Formula, Symmetry, Case, Method, Remark, Volume [Å³/atom], lab value
3R-Lu₂CCl₂, -, pressurized to 1 GPa, r2SCAN+D3(BJ), -, 19.7, -
Ba₂CoAuN, #123, biaxially strained by -1% in the (001) plane, PET-OMat-S (machine-learned potential), -, 23.7, -
LaZn₂SbAs, #129, -, HSE12s, -, 23.1, -
LuNb₂Al₄, #139, -, PBEsol, -, 17.9, -
Pt₃Ir₂Al, #65, -, r2SCAN, -, 14.6, -
Pt, -, uniaxial strain ε = -2.4% along [001], PBEsol, -, 15.1, unstrained Pt (Fm-3m): volume 15.09 Å³/atom (diffraction)
Ba₂Mg₂Sb₂O, #139, -, SevenNet-l3i5 (machine-learned potential), -, 28.1, -
SnSe, #87, -, HSE06, -, 34.5, SnSe (Fm-3m): volume 27.27 Å³/atom (diffraction)
PbCO₃, #59, -, LDA, -, 11.5, PbCO3 (Pnma): volume 13.50 Å³/atom (diffraction)
ordered Ta₁.₅Nb₀.₅O₅, #8, -, PBEsol, -, 13.8, -
rocksalt ZrN, #225, -, PET-OMat-S (machine-learned potential), -, 12.1, volume 11.99 Å³/atom (diffraction)
Sr₆Ca₆SnSi₅, #174, biaxially strained by +1.5% in the (0001) plane, PBEsol, -, 30.7, -
MoCuAl₂, #123, -, PET-MAD-S 1.6 (machine-learned potential), -, 13.8, -
Lu₂NbVO₈, #5, pressurized to 1.5 GPa, PET-MAD-S 1.6 (machine-learned potential), doubtful, 11.5, -
BaAs₃, #12, -, PET-OMAD-S (machine-learned potential), -, 26.9, -
Y3ScGeBiSe2, Pm, -, HSE03, -, 25.4, -